a (11-20)-oriented Al2CS surface (R3m) (film thickness 8.5 Å) was studied in LDA, where its vacuum work function equals 3.95 eV.

A sheet of WTe2 (Pmn21) (1 layer) was studied in LDA, where its vacuum work function equals 4.74 eV. In the lab, WTe2 (Pmn21) shows a work function of 4.9 eV ((001) face, laser ARPES).

Within PBEsol, a (0001)-oriented W3Re surface (R-3m) (film thickness 5.4 Å) is found to have a vacuum work function of 4.40 eV.

The (010) surface of HfZr2CN2 (Immm) (6.9 Å film) was studied in WC, where its vacuum work function equals 2.53 eV.

The (11-20) surface of CaGa2 (P63/mmc) (9.0 Å film) was studied in revPBE, where its vacuum work function equals 3.31 eV.

An isolated sheet of WS2 (tungsten disulfide) was studied in PBE, where its vacuum work function equals 5.56 eV.

a (110)-oriented YInN2 surface (P4/mmm) (film thickness 7.2 Å) was studied in LDA, where its vacuum work function equals 4.13 eV.

a (100)-oriented Ru2GeSi surface (P2_1) (film thickness 9.6 Å) was studied in PBE, where its vacuum work function equals 4.57 eV.

Within LDA, a (010)-oriented TiTaCoAl3 surface (Amm2) (film thickness 7.5 Å) is found to have a vacuum work function of 3.87 eV.

Within r2SCAN+SOC, a (110)-oriented WCuAl4 surface (Cmme) (film thickness 6.7 Å) is found to have a vacuum work function of 4.32 eV.

Within r²SCAN, the (001) surface plane of SrSi2 (strontium disilicide) (P4_132) (film thickness 9.8 Å) is found to have a vacuum work function of 3.59 eV.

Within r²SCAN, a (110)-oriented NiW surface (P4/mmm) (film thickness 5.6 Å) is found to have a vacuum work function of 4.35 eV.

a (10-10)-oriented ε-titanium monoxide surface (film thickness 16.0 Å) was studied in PBE, where its vacuum work function equals 3.64 eV. Measurements on TiO (phase not stated) find a work function of 4.7 eV (photoemission spectroscopy).

a (110)-oriented Ti2SnN3Br surface (P4/mmm) (film thickness 10.8 Å) was studied in PBEsol, where its vacuum work function equals 4.51 eV.

The (110) surface plane of TaAs2 (tantalum diarsenide) (C2/m) (film thickness 9.3 Å) was studied in PBEsol, where its vacuum work function equals 5.08 eV.

The (010) surface of CoNiGeSi (Pmc21) (17.5 Å film) was studied in PBEsol, where its vacuum work function equals 4.39 eV.

A neutral I vacancy in a sheet of YCI (24-atom supercell) was studied in PBEsol (remark: doubtful), where its vacuum work function equals 4.55 eV.

a (10-10)-oriented PtPb surface (P6_3/mmc) (film thickness 7.6 Å) was studied in PBE, where its vacuum work function equals 4.00 eV.

Within PBEsol, a (110)-oriented L10 MnGa surface (P4/mmm) (film thickness 7.7 Å) is found to have a vacuum work function of 4.46 eV.

Within PBEsol, a (010)-oriented TiNbO4 surface (Cmmm) (film thickness 10.1 Å) is found to have a vacuum work function of 4.24 eV.

Within PW91, a (100)-oriented orthorhombic nickel germanide surface (Pnma) (film thickness 8.0 Å) is found to have a vacuum work function of 4.67 eV.

Within LDA, a (100)-oriented ZrTa2 surface (I4/mmm) (film thickness 8.4 Å) is found to have a vacuum work function of 3.75 eV.

Cl incorporated on the Se sublattice in a sheet of MoSSe (Cl doping level: 12.5%) was studied in PBEsol (remark: doubtful), where its vacuum work function equals 3.99 eV.

a (100)-oriented MnCoAs surface (Pmm2) (film thickness 12.4 Å) was studied in PBEsol, where its vacuum work function equals 4.27 eV.

The (11-20) surface of AuCuSn2 (P-3m1) (6.3 Å film) was studied in PBE, where its vacuum work function equals 4.25 eV.

The (11-20) surface of ThAg2 (P6/mmm) (7.2 Å film) was studied in PBEsol, where its vacuum work function equals 3.84 eV.

a (11-20)-oriented In2PSb surface (R-3m) (film thickness 3.9 Å) was studied in PBEsol, where its vacuum work function equals 4.64 eV.

Within LDA, a sheet of NbSTe (R3m) (2 layers) (remark: doubtful) is found to have a vacuum work function of 5.15 eV.

a (100)-oriented PtRu2GaAl2 surface (Cmmm) (film thickness 10.6 Å) was studied in PBE, where its vacuum work function equals 4.81 eV.

Within PBEsol, the (001) surface plane of MoP4 (molybdenum tetraphosphide) (C2/c) (film thickness 8.1 Å) is found to have a vacuum work function of 4.84 eV.

An isolated sheet of HfTe2 (hafnium ditelluride) (P-3m1) (1-layer slab) was studied in optB88-vdW, where its vacuum work function equals 4.91 eV.

Within optB88-vdW, a (11-20)-oriented Ti2CN surface (P-3m1) (film thickness 9.0 Å) is found to have a vacuum work function of 3.79 eV.